Simulation summary

[B3PW91] Sn2CdO3 (P21/m) (remark: doubtful): calculated VBM–CBM gap = 0.91 eV
[r2SCAN meta-GGA] LuIn₃C₃ (lutetium indium carbide) (P6₃/mmc, hexagonal): elastic Debye temperature θD = 412.2 K
[PET-OMat-S (machine-learned potential)] TaRh intermetallic (P4/nmm, tetragonal): cell volume per atom = 16.3 Å³/atom
[r2SCAN meta-GGA] N-Nb₂O₅, -3.6% biaxial strain in the (001) plane, other dimensions held (remark: doubtful: the cell isn't fully relaxed): E_strain = 45.57 meV per atom, mean in-plane stress (negative in compression) = -14.32 GPa
[BLYP] Mg₃Pt₄Al intermetallic (I4/mmm, tetragonal): calculated VBM–CBM gap = 0.00 eV
[DFT-LDA] LaHg₂Tl intermetallic (Fm3̄m, cubic): Poisson's ratio from the Hill-averaged bulk and shear moduli = 0.403, isotropic aggregate VP = 2.639 km/s, isotropic aggregate VS = 1.065 km/s, elastic Debye temperature θD = 122.8 K
[DFT-LDA] fcc Cr: D(E) averaged from about 0.2 eV below to about 0.2 eV above EF = 1.762 states/eV per atom, mean magnitude of the group velocity on the Fermi surface = 3.435 10⁵ m/s, ΔE vs. BCC = 411.5 meV per atom
[WC] TiSiP (P4/nmm, tetragonal): D(E) averaged from about 0.2 eV below to about 0.2 eV above EF = 0.358 states/eV per atom
[DFT (PBEsol)] Ti2Co4GaAl (I-4m2): net magnetic moment μ = 0.19 μB/atom
[HSE06 hybrid DFT] GaAl5P5As (P3m1), -2.4% biaxial strain in the (0001) plane: calculated minimum direct band gap = 2.889 eV, hole effective mass (harmonic mean over directions) = 0.376 m_0, E_strain = 15.66 meV per atom, mean in-plane stress (negative in compression) = -5.192 GPa
[r²SCAN+SOC] Sr2Ga2Bi (Cmmm), +1% biaxial strain in the (001) plane: cell volume per atom = 29.8 Å³/atom
[r2SCAN meta-GGA] CsSn₂Br₅ (cesium tin bromide) (I4/mcm, tetragonal), -1.5% uniaxial strain along [110]: calculated VBM–CBM gap = 2.69 eV; vs measured: unstrained CsSn2Br5 (I4/mcm): band gap = 3.3 eV (powder, diffuse reflectance)
[DD-r²SCANH] C₁₄H₄Se₁₂ (P2₁, monoclinic), on the lattice of C14H4S12: calculated VBM–CBM gap = 1.97 eV
[HSE06 hybrid DFT] AuBSe₂ (I4̄2d, tetragonal): ΔEf = 0.01 eV/atom
[HSE06 hybrid DFT] BaYFeNiO₅ (P4mm, tetragonal) (remark: doubtful): calculated VBM–CBM gap = 0.30 eV
[DFT-LDA] HfTiNi₂Si₂ (hafnium titanium nickel silicide) (Amm2, orthorhombic): D(E) averaged from about 0.2 eV below to about 0.2 eV above EF = 0.583 states/eV per atom
[AM05] KAgC₂N₂ (R3̄m, rhombohedral), -3% uniaxial strain along [1-100] (remark: doubtful): hole effective mass (harmonic mean over directions) = 2.683 m_0
[HSE06 hybrid DFT] Y₂AsSb (P3m1, trigonal), at 3 GPa: D(E) averaged from about 0.2 eV below to about 0.2 eV above EF = 0.115 states/eV per atom
[DFT (PBEsol)] GdScSn intermetallic (I4/mmm, tetragonal): ΔEf = -0.70 eV/atom
[rev-vdW-DF2] CdSbO2F (P21/m), +1% uniaxial strain along [010]: hole effective mass (harmonic mean over directions) = 0.966 m_0, E_strain = 0.463 meV per atom, σ (uniaxial, tension positive) = 0.942 GPa
[MACE-MPA-0 (machine-learned potential)] Ga₂Al₂B₃N₇ (R3m, rhombohedral): elastic stiffness coefficient c44 = 88.01 GPa, Poisson's ratio from the Hill-averaged bulk and shear moduli = 0.309, Vickers hardness (empirical model) = 15.66 GPa, isotropic aggregate VP = 9.245 km/s, isotropic aggregate VS = 4.861 km/s, elastic Debye temperature θD = 785.2 K
[HSE06 hybrid DFT] MgCd₂Sn₂O₅ (magnesium cadmium tin oxide) (Cm, monoclinic): calculated VBM–CBM gap = 1.52 eV
[LAK] PbGe₂SSe₂ (Imm2, orthorhombic): cell volume per atom = 27.6 Å³/atom
[r2SCAN meta-GGA] Ga₃AlSe₂S₂ (P3m1, trigonal), -1.2% uniaxial strain along [1-100]: calculated minimum direct band gap = 2.236 eV